DFT results

BaZrO3 (P63/mmc) | r²SCAN | calculated band gap 3.67 eV [measured: BaZrO3 (perovskite, Pm-3m): band gap 5.0 eV (powder, optical spectroscopy)]
Cs2FCl (R-3m) | revPBE+D3(BJ) | calculated band gap 5.23 eV
wurtzite ZnSe (P6₃mc), +3% (0001) biaxial strain, out-of-plane dimension fixed | GGA-PBE | calculated band gap 0.97 eV [measured: unstrained ZnSe (wurtzite, P63mc): band gap 2.8 eV (300 K, direct)]
CrNaO₂ (C2/m), using the NaVO₂ cell parameters | LDA | calculated band gap 1.32 eV
HfZrO4 (P-4m2), -2.25% biaxial strain in the (001) plane | GW (G₀W₀@PBE) | calculated band gap 6.01 eV
D022 Pd₃Nb (I4/mmm), +1.6% isotropic strain within the (100) plane | r²SCAN | calculated band gap 0.00 eV
GaLaB₂O₆ (R3) | r2SCAN+rVV10 | calculated band gap 4.43 eV
1T-NbTe₂ (P-3m1), +3% isotropic strain within the (0001) plane | optB86b-vdW | calculated band gap 0.00 eV [measured: unstrained NbTe2 (C2/m): band gap 0 eV (a metal, no gap)]
CdHgSSe (R3m), -4.5% biaxial strain in the (0001) plane, other dimensions held | HSE | calculated band gap 0.90 eV
InCuCl₄ (Cmmm), at 6 gigapascals | GGA-PBE | calculated band gap 0.43 eV
AlFeMnAs (P2₁), ε_[100] = +1%, uniaxial | GGA-PBEsol | calculated band gap 0.00 eV
HfSrO₃ (P4mm) | HSE06@PBE | calculated band gap 5.58 eV [measured: HfSrO3 (cubic perovskite, Pm-3m): band gap 6.1 eV]
SnTiPb₂O₆ (P4/mmm) | r²SCAN | calculated band gap 2.82 eV
Ge2SnMgO4 (P4mm), at 1.5 GPa | GGA-PBE | calculated band gap 1.42 eV
IrRu (P-6m2), -2% isotropic strain within the (0001) plane | r2SCAN+rVV10 | calculated band gap 0.00 eV
ZnSnO₂ (P4mm) | HSE06@PBE | calculated band gap 2.21 eV
Zn₂SSe (P-4m2), +2% isotropic strain within the (001) plane | GGA-PBE | calculated band gap 1.38 eV
LiBiI4 (Imma) | r2SCAN+D3(BJ) | calculated band gap 2.02 eV
Ti₂HfBa₃O₉ (Amm2), ε_[001] = -1.2%, uniaxial | SCAN | calculated band gap 2.94 eV
AlBN2 (P3m1) | HSE06@PBE | calculated band gap 5.52 eV
Si₂CGe (P3m1), ε_[1-100] = +1.5%, uniaxial | GFN1-xTB (tight binding) | calculated band gap 0.00 eV
FeCoNi (P3m1), +1.5% biaxial strain in the (0001) plane | LDA | calculated band gap 0.00 eV
LiNaS₂ (P6₃/mmc), +1.5% isotropic strain within the (0001) plane | HSE | calculated band gap 2.12 eV
pyrite IrTe₂, ε_[111] = +1.5%, uniaxial | GGA-PBE | calculated band gap 0.00 eV [measured: unstrained IrTe2 (C2/m): band gap 0 eV (a metal, no gap)]
Sr2Pb2O3S (Fmm2), -0.8% biaxial strain in the (001) plane | rev-vdW-DF2 | calculated band gap 0.74 eV
WSTe (P-3m1), P-3m1-type order, 10% pairs of dissimilar atoms | optB88-vdW | calculated band gap 0.23 eV
AlYIn₂N₄ (P3m1), +2.25% (0001) biaxial strain, out-of-plane dimension fixed | GGA-PBE | calculated band gap 0.63 eV
Ag2TaNbO6 (R-3) | LDA | calculated band gap 1.27 eV
rhombohedral CsGeBr3 (R3m) | rev-vdW-DF2 | calculated band gap 0.59 eV
Ag₄FCl₃ (P4/mmm), +0.5% isotropic strain within the (110) plane | GFN1-xTB (tight binding) | calculated band gap 1.65 eV
SnSiGe₂ (R-3m) | AM05 | calculated band gap 0.00 eV
Nb₂MgBa₃O₉ (P-3m1), ε_[0001] = -3.6%, uniaxial | r2SCAN+rVV10 | calculated band gap 3.09 eV